Calculations on InGaP2 (space group P3m1) with PBEsol yield a lattice constant a of 3.986 Å, a lattice constant c of 6.594 Å, a density of 4.511 g/cm³, a mean distance to the nearest neighbour of 2.405 Å, a shortest distance from Ga to its first shell of neighbours of 2.357 Å and a longest distance from Ga to its first shell of neighbours of 2.416 Å.
With PBE, we obtain for MgCd2ZnTe4 (space group I-4) (ε_biax = -1% in the (001) plane) a lattice constant a of 6.415 Å, a lattice constant c of 13.11 Å, a density of 5.077 g/cm³, a mean distance to the nearest neighbour of 2.741 Å, a shortest distance from Mg to its first shell of neighbours of 2.803 Å and a longest distance from Mg to its first shell of neighbours of 2.803 Å.
With PBE, we obtain for La5FePb3 (space group P63/mcm) a lattice constant a of 9.801 Å and a lattice constant c of 6.889 Å.
Measurements on Ru (P63/mmc) find a density of 12.45 g/cm³ (wrought metal). With PBE, we obtain for Ru (space group Fm-3m) a lattice constant a of 3.807 Å, a density of 12.17 g/cm³ and a mean distance to the nearest neighbour of 2.692 Å.
Measurements on MgPd (Pm-3m) find a = 3.16 Å (diffraction). Calculations on CsCl-type MgPd (space group Pm-3m) with PBE yield a lattice constant a of 3.188 Å, a density of 6.700 g/cm³ and a mean distance to the nearest neighbour of 2.761 Å.
Calculations on Li2Ag2Sn2Sb3As (space group Fmm2) with PBE yield a lattice constant a of 9.257 Å, a lattice constant b of 9.419 Å, a lattice constant c of 12.48 Å, a density of 5.537 g/cm³, a mean distance to the nearest neighbour of 2.719 Å and a shortest distance from Li to its first shell of neighbours of 2.735 Å.
Experiment gives unstrained SiO2 (quartz, P3121) a = 4.913, c = 5.405 Å (298 K). Experiment gives unstrained SiO2 (β-quartz (low-temperature, trigonal), P3121) a density of 2.65 g/cm³ (298 K). With LDA, we obtain for SiO2 (space group P3121) (+2.4% biaxial strain in the (0001) plane) a lattice constant a of 4.994 Å, a lattice constant c of 5.359 Å, a density of 2.585 g/cm³, a mean distance to the nearest neighbour of 1.614 Å, a shortest distance from Si to its first shell of neighbours of 1.614 Å and a longest distance from Si to its first shell of neighbours of 1.618 Å.
When CuSe (klockmannite (α), P63/mmc) is measured, the density is 5.99 g/cm³. With PBEsol, we obtain for orthorhombic CuSe a lattice constant a of 3.863 Å, a lattice constant b of 7.007 Å, a lattice constant c of 16.82 Å, a density of 6.236 g/cm³, a mean distance to the nearest neighbour of 2.339 Å and a shortest distance from Se to its first shell of neighbours of 2.270 Å.